* orthorhombic GeO4Zr (space group Cmmm, orthorhombic): SCAN me* 0.39 m0
* MgCdIn4Te8 (space group F-43m): PET-OMAD-S (machine-learned potential) ΔEf -0.31 eV/atom
* As2Te3, freestanding sheet: DFT (PBE) ionization potential (IP) 4.79 eV
* hexagonal Fe4HfV (space group P63/mmc, hexagonal): DFT (PBE) lattice parameter along the a axis 4.816 Å, c-axis lattice parameter 15.69 Å
* Ag2HN (space group R3m): PET-MAD-S 1.6 (machine-learned potential) min. optical phonon freq. at Γ (imag. as negative) -319.7 cm-1
* trigonal MgPb2S2Se (space group P-3m1, trigonal), +2% isotropic strain within the (0001) plane: DFT (PBEsol) lattice parameter along the a axis 4.114 Å, c-axis lattice parameter 9.905 Å, ρ 6.654 g cm⁻³, mean NN distance 2.851 Å, shortest Pb–neighbor distance in the first coordination shell 2.965 Å, distance from Pb to its farthest first-shell neighbor 3.011 Å
* hexagonal AgLa3S7Si (space group P63, hexagonal), uniaxial strain ∥ [0001]: -2.25%: r2SCAN meta-GGA lattice parameter along the a axis 10.56 Å, c-axis lattice parameter 5.689 Å, ρ 4.697 g cm⁻³, mean NN distance 2.428 Å, shortest S–neighbor distance in the first coordination shell 2.089 Å, distance from S to its farthest first-shell neighbor 2.449 Å; vs experiment: unstrained AgLa3S7Si (hexagonal, P63): a = 10.421 Å
* monoclinic ordered Ta0.4Nb0.6C (space group C2/m, monoclinic): DFT (PBEsol) DOS near EF (about ±0.2 eV) 0.332 states/eV per atom
* alpha-CaH2: r2SCAN meta-GGA V/N 11.8 Å3/atom; vs experiment: volume = 11.98 Å³/atom (diffraction)
* HgAl2Te4 (space group I-4): LAK (remark: doubtful: it includes the strain energy of another functional's geometry) ΔEf -0.38 eV/atom
* MnAuNiIn (space group F-43m): DFT (PBE) (remark: doubtful: it includes the strain energy of another functional's geometry) ΔEf -0.07 eV/atom
* rhombohedral Ag2AlCu2 (space group R3m, rhombohedral): BLYP (remark: doubtful: the k-mesh, or the interpolation on it, may be too coarse) DOS near EF (about ±0.2 eV) 0.281 states/eV per atom
* tetragonal Cu2NiZn (space group P4/mmm, tetragonal), -1.6% isotropic strain within the (001) plane: DFT (PBEsol) relative change in the (001) interplanar spacing 1.837 %
* cubic AuLi3 (space group Pm-3m, cubic): revPBE DOS near EF (about ±0.2 eV) 0.337 states/eV per atom, polycrystalline shear modulus in the Voigt-Reuss-Hill approximation 16.55 GPa, modulus of elasticity (Hill average) 43.05 GPa, stiffness matrix element C11 49.37 GPa, stiffness matrix element C12 29.24 GPa, stiffness matrix element C44 23.11 GPa
* orthorhombic FeNa2O3 (space group Cmc21, orthorhombic): LDA+U (remark: doubtful) hole effective mass (harmonic mean over directions) 2.381 m0
* monoclinic N2NbTi (space group C2/m, monoclinic): DFT-LDA shortest Ti–neighbor distance in the first coordination shell 2.078 Å, distance from Ti to its farthest first-shell neighbor 2.137 Å